First-principles data

formula, space group, case, expt., method, remark, top optical phonon [cm⁻¹]
ZnPbSTe, R3m, -, -, LDA, doubtful: it relaxed to a cell whose proportions differ from the given one's by over 8%; without LO-TO splitting, 202
GeSi11, Pmm2, uniaxial strain ε = +3% along [010], -, Tersoff (force field), without LO-TO splitting, 526
VPdGe, P4/nmm, -, -, PET-MAD-S 1.6 (machine-learned potential), without LO-TO splitting, 302
EuGe2-type barium silicide, -, [11-20]–[0001] shear strain: +4.5%, "BaSi2 (orthorhombic, Pnma): highest zone-centre phonon = 486 cm⁻¹ (film, Raman microscopy)", PBE, without LO-TO splitting, 398
Ga2TeSe, P-3m1, -3.6% uniaxial strain along [0001], -, MACE-MPA-0+D3(BJ) (machine-learned potential), without LO-TO splitting, 274
MgScLuGe2, Cmmm, -, -, SevenNet-l3i5 (machine-learned potential), without LO-TO splitting, 225
Cs2RbYF6, Fm-3m, -, -, PBE, without LO-TO splitting, 465
wurtzite gallium(III) arsenide, -, (0001) in-plane biaxial strain of -0.75%, "GaAs (P63mc): highest zone-centre phonon = 267 cm⁻¹ (nanostructure, Raman scattering at room temperature)", GFN1-xTB (tight binding), without LO-TO splitting, 223
yttrium monoaluminate, R-3c, -, -, PBE, without LO-TO splitting, 739
copper zinc tin selenide, I-42m, at 8 gigapascals, "Cu2ZnSnSe4 (I-4) at ambient pressure: highest zone-centre phonon = 236 cm⁻¹ (powder, Raman)", r²SCAN, without LO-TO splitting, 265
Cd2Bi2O7, Fd-3m, -, -, MACE-MPA-0 (machine-learned potential), without LO-TO splitting, 664
corundum-type rhodium sesquioxide, -, (0001) in-plane biaxial strain of +2%, -, PBE, without LO-TO splitting, 567
Ba2LaTaO6, R-3, -, -, MACE-MPA-0+D3(BJ) (machine-learned potential), without LO-TO splitting, 755
AgNaCl2, R-3m, -, -, PBEsol, without LO-TO splitting, 186
TiGeC2, P63mc, +1.6% biaxial strain in the (0001) plane, -, LDA, without LO-TO splitting, 759
rutile SnO2, P42/mnm, -, "highest zone-centre phonon = 782 cm⁻¹ (rutile, single crystal, B2g)", MACE-MPA-0 (machine-learned potential), without LO-TO splitting, 706
Mg6S5Se, P3m1, -, -, PBEsol, without LO-TO splitting, 405
HfCrGa4, Pmmm, -, -, PET-OMat-S (machine-learned potential), without LO-TO splitting, 242
SnSSe, -, atomically thin sheet, -, r²SCAN, without LO-TO splitting, 327
Sn2HfRuO6, Fm-3m, -, -, MACE-MPA-0 (machine-learned potential), without LO-TO splitting, 785
Zn3SeTe2, I-4m2, -, -, MACE-MPA-0 (machine-learned potential), without LO-TO splitting, 194
zincblende cadmium(II) selenide, F-43m, "under biaxial strain of +2% in the (001) plane, other dimensions fixed", "unstrained CdSe (zincblende, F-43m): zone-centre TO phonon = 169 cm⁻¹ (300 K)", PBE, without LO-TO splitting, 147
KLi2BN2, I4/mmm, -, -, PET-MAD-S 1.6 (machine-learned potential), without LO-TO splitting, 1708
ordered Hf0.25Zr0.25Ti0.5O2, Cm, uniaxial strain ε = -3% along [010], -, PBEsol, without LO-TO splitting, 853